Calculated properties

Within PBEsol0, tetragonal ordered InSb0.5As0.5 in P-4m2 (remark: doubtful: the run may have ended in a false, metastable or unconverged electronic or spin state) is found to have a computed Eg of 0.00 eV. As measured, InSb0.5As0.5 (alloy, zinc blende, F-43m) has a band gap of 0.11 eV (film, 5 K, magneto-infrared transmission).
the orthorhombic MnP(001) surface (11.7 Å thick film) was studied in DFT (LDA) (remark: doubtful: it includes the strain energy of another functional's geometry), where its surface energy per unit area equals 2.50 J/m2.